With r2SCAN meta-GGA, we obtain for NpCoGe2 (neptunium cobalt germanide) [Cmcm, No. 63] a net moment of 0.00 μB per atom. Calculations on Na4CuP2 (sodium copper phosphide) [R-3m, No. 166] with r2SCAN meta-GGA yield a net moment of 0.11 μB per atom. With r2SCAN+U, we obtain for TlCoF6 (thallium cobalt fluoride) [P-1, No. 2] a net moment of 0.00 μB per atom. Calculations on Lu3BaO4N [Cmc21, No. 36] with GGA-PBE yield a net moment of 0.00 μB per atom. With r2SCAN+rVV10, we obtain for LaAgSnSe3 (lanthanum silver tin selenide) [P3m1, No. 156] a net moment of 0.00 μB per atom. With r2SCAN+rVV10, we obtain for LaBr2F [P63/mmc, No. 194] a net moment of 0.00 μB per atom. With r2SCAN meta-GGA, we obtain for BaS·8H2O [Amm2, No. 38] a net moment of 0.00 μB per atom. Calculations on Sr4Fe3ReO12 (strontium iron rhenium oxide) [Im-3m, No. 229] with r2SCAN+U yield a net moment of 0.00 μB per atom. Calculations on NaW2O6 (sodium tungsten oxide) [Fm-3m, No. 225] with r2SCAN meta-GGA yield a net moment of 0.00 μB per atom. With r2SCAN+U, we obtain for GdBiFe2O6 (gadolinium bismuth iron oxide) [Pmc21, No. 26] a net moment of 0.00 μB per atom. Calculations on NaRe2O6 (sodium rhenium oxide) [P4/mmm, No. 123] with r2SCAN meta-GGA yield a net moment of 0.00 μB per atom. Calculations on Cr3Ti3SiP2 [P-62m, No. 189] with r2SCAN meta-GGA yield a net moment of 0.59 μB per atom. Calculations on Li2Mn3CuP3 [Pmmn] with r2SCAN meta-GGA yield a net moment of 0.00 μB per atom. With r2SCAN+U+rVV10, we obtain for cubic perovskite FeBaO3 a net moment of 0.80 μB per atom. Experimentally, it has a saturation moment per atom of 0.7 μB (cubic perovskite, powder, in a saturating field, magnetisation). Calculations on Mn3FeP4 (manganese iron phosphide) [Cc, No. 9] with r2SCAN meta-GGA yield a net moment of 0.68 μB per atom. Calculations on Sr2RhO4 (strontium rhodium oxide) [I4/mmm, No. 139] with r2SCAN meta-GGA (remark: the magnetic order is undecided) yield a net moment of 0.16 μB per atom. With HSE06 hybrid DFT, we obtain for AgCsPO4 [Cmme, No. 67] a net moment of 0.00 μB per atom. With HSEsol, we obtain for BaLa2Se4 (barium lanthanum selenide) [C2/m, No. 12] a net moment of 0.00 μB per atom. With r2SCAN+rVV10, we obtain for TlCoMn3O8 [Cm] a net moment of 0.00 μB per atom. With r2SCAN meta-GGA, we obtain for Ca2EuPd4As4 (calcium europium palladium arsenide) [Pmmm, No. 47] a net moment of 0.00 μB per atom. With r2SCAN+U, we obtain for Bi2Mn3O9 (bismuth manganese oxide) [P2/m, No. 10] (remark: the magnetic order is undecided) a net moment of 0.64 μB per atom. With r2SCAN meta-GGA, we obtain for NaHF5B [P-1, No. 2] a net moment of 0.00 μB per atom. With r2SCAN+U, we obtain for BaCo2As2O8 [R-3, No. 148] (remark: the magnetic order is undecided) a net moment of 0.46 μB per atom. Calculations on AgMnF3 (silver manganese fluoride) [R-3c, No. 167] with r2SCAN+U yield a net moment of 0.00 μB per atom. With r2SCAN meta-GGA, we obtain for CdCr5S8 (cadmium chromium sulfide) [I-4m2, No. 119] a net moment of 1.14 μB per atom. Calculations on Tl2Cu2SnS4 (thallium copper tin sulfide) [Ibam, No. 72] with GGA-PBE yield a net moment of 0.00 μB per atom. Calculations on V4CrC4 (vanadium chromium carbide) [I4/m, No. 87] with r2SCAN meta-GGA yield a net moment of 0.00 μB per atom. Calculations on NaCuF4 (sodium copper fluoride) [P21/c, No. 14] with r2SCAN meta-GGA yield a net moment of 0.00 μB per atom. With r2SCAN meta-GGA, we obtain for V2Be3Ge [P63/mmc] a net moment of 0.00 μB per atom. With r2SCAN meta-GGA, we obtain for KNbTe2 (potassium niobium telluride) [P63/mmc, No. 194] a net moment of 0.00 μB per atom. Calculations on Na7Sb6S13 [P-1] with r2SCAN+rVV10 yield a net moment of 0.00 μB per atom. Calculations on BaPtSb (barium platinum antimonide) [P63/mmc, No. 194] with r2SCAN meta-GGA yield a net moment of 0.00 μB per atom.